Calculated properties

In experiments on AgNbO3 (Pbcm), the volume is 12.15 Å³/atom (292 K, diffraction). Within HSEsol, orthorhombic AgNbO3 [#57] is found to have a volume per atom of 11.8 Å3/atom.
Experiment gives SrS (Fm-3m) a zone-centre TO phonon of 194 cm⁻¹ (NaCl type). rock-salt SrS [Fm-3m] was studied in rVV10, where its TO phonon frequency at Γ equals 183 cm⁻¹.
Within BLYP, tetragonal CeB4 [#127] is found to have a net magnetic moment μ of 0.00 μB/atom.
Experiment gives HgSO4 (Pmn21) a = 6.572, b = 4.778, c = 4.812 Å (diffraction, on the paper's own axes). Within r2SCANh, orthorhombic HgSO4 [#31] is found to have an a of 6.613 Å, a b lattice parameter of 4.783 Å and a c-axis lattice parameter of 4.834 Å.
Within PBE0, TmFeO3 [Pnma] (remark: 4f levels left out) is found to have a calculated minimum direct band gap of 4.43 eV.
Within revTPSS, hexagonal TaMn2 [#194] is found to have a Ta spin moment of 0.03 Bohr magnetons and a Mn spin moment of 1.08 Bohr magnetons.
Experiment gives AgPd(IO3)3 (P-1) a volume of 15.61 Å³/atom (173 K, diffraction). triclinic AgPd(IO3)3 [#2] was studied in LAK, where its volume per atom equals 16.4 Å3/atom.
Experimentally, CsH (Fm-3m) has a bulk modulus of 7.6 GPa (X-ray diffraction). Within r2SCAN0, rock-salt CsH [Fm-3m] is found to have a bulk elastic modulus of 10 GPa.
Within revTPSS, B11 ZrAg [#129] is found to have a heat of formation of -0.14 eV/atom.
Within r2SCANh, KCu3S2 [C2/m] is found to have a heat of formation of -0.63 eV/atom.
Within PBE0, ω-WB2 is found to have a single-crystal elastic constant C33 of 794 GPa, a single-crystal elastic constant C44 of 260 GPa and a single-crystal elastic constant C66 of 260 GPa.
As measured, MgMoO4 (C2/m) has a refractive index of 1.83 (powder, at 589 nm, middle principal value, grain immersion in white light). Within PBE0, wolframite-type MgMoO4 [#13] (remark: of the electrons alone, at long wavelengths) is found to have a refractive index of 2.04 and an optical birefringence of 0.218.
monoclinic WCl4 [#12] was studied in rev-vdW-DF2, where its calculated Eg equals 0.15 eV.
Within mBJ, orthorhombic Cs4Ge(P2Se6)2 [#29] (on the r2SCAN+rVV10 structure) is found to have a calculated minimum direct band gap of 1.87 eV.
In the lab, SnTe (Fm-3m) shows a bulk modulus of 42 GPa (rock-salt). rock-salt SnTe [Fm-3m] was studied in HSE06 (remark: perhaps up to 10% too high, since a strain may close the gap in r²SCAN, which corrects its k-mesh), where its bulk elastic modulus equals 44 GPa.
In experiments on NaH (Fm-3m), a = 4.89 Å (rock salt). Within r2SCAN, rock salt NaH is found to have an a of 4.806 Å.